Simulation summary

[AMSET without the carriers' screening of phonons (r²SCAN's bands fitted to HSE06's, with spin-orbit coupling)] MgCN2 (R-3m), temperature: 900, bands: hse06, carriers: holes, doping: 19: hole mobility at 900 K (AMSET) = 1 cm²/Vs, AMSET-calculated p-type mobility at 900 K along the axis with the second-highest mobility = 1 cm²/Vs, relative contribution of polar optical phonons to hole scattering in the pure crystal at 900 K = 97 %, inverse hole lifetime due to polar phonons in the impurity-free crystal at 900 K = 992.2 per ps, μ_p from AMSET at 900 K and 10¹⁹ holes/cm³ = 1 cm²/Vs, AMSET-predicted p-type electrical conductivity at a carrier density of 10¹⁹ cm⁻³ and T = 900 K = 2 S/cm
[r²SCAN+rVV10] orthorhombic Ba6Sb3O (#36), (1 1 0) face: surface energy γ = 0.47 J/m2
[Boltzmann equation in r²SCAN+rVV10] rhombohedral silicon monotelluride (SiTe) (#166), temperature: 300: mode-averaged phonon linewidth normalized by frequency at 300 K in r2SCAN with van der Waals corrections = 4.4 %, wave-like tunneling fraction of the lattice thermal conductivity at 300 K from the Boltzmann transport equation with r2SCAN = 3.00 %
[r²SCAN+rVV10] orthorhombic LiPbHoSe3 (#62) (remark: 4f moments left out): magnetic moment = 0.00 μ_B/atom
[r²SCAN+rVV10] monoclinic Ca2ZnAsN (#11): incompressibility = 67 GPa
[r2SCAN] cubic TmRu (#221): modulus of rigidity = 54 GPa, E-modulus = 143 GPa
[r2SCAN] tetragonal Ba4LaO5 (#79): formation energy from the elements = -2.83 eV atom⁻¹
[r²SCAN, harmonic] tetragonal Mg2Zn3TeS4 (#119): lowest zone-center optical phonon frequency from r2SCAN (imaginary modes shown as negative) = 45 1/cm, highest Γ-point phonon frequency without LO-TO splitting (r2SCAN) = 387 1/cm, lowest phonon frequency at cell-doubling wave vectors from r2SCAN (negative values denote imaginary modes) = 20 1/cm, r²SCAN maximum phonon frequency ω_max = 387 1/cm, centre of gravity of the r²SCAN vibrational density of states = 205 1/cm, upper-to-lower edge frequency ratio of the lowest phonon band gap (r2SCAN, 1 if no gap) = 1
[r²SCAN+U+rVV10] monoclinic Fe2O(BO3) (#14): magnetic moment = 0.00 μ_B/atom
[PBEsol] orthorhombic TiVP (#62): bulk resistivity at room temperature = 33.1 μΩ cm
[G0W0@r²SCAN (with r²SCAN's spin-orbit coupling added)] trigonal CaZn2N2 (#164): calculated direct bandgap E_g,dir (G0W0 with SOC) = 1.97 eV, calculated energy of the minimum direct gap above E_g in G₀W₀ with SO coupling = 0.00 eV
[r2SCAN] tetragonal Cu6CdFe2Sn3S12 (#82): formation energy from the elements = -0.49 eV atom⁻¹
[rev-vdW-DF2] trigonal Cs2Li2As (#164): V/N = 38.9 Å³/atom
[r2SCAN] orthorhombic MgSiAsP (#24): density = 2.98 g/cm3, decomposition energy (negative if stable) = 5 meV per atom, energy of cohesion = 3.63 eV atom⁻¹
[DD-RSH-CAM with spin-orbit coupling] BaBe2Si2O7 (Pmn21): calculated smallest vertical gap relative to the band gap E_g, both from DD-RSH-CAM = 0.34 eV
[r2SCAN] orthorhombic Ho3GaO6 (#36): V/N = 13.0 Å³/atom; vs lab value: volume = 13.25 Å³/atom (diffraction)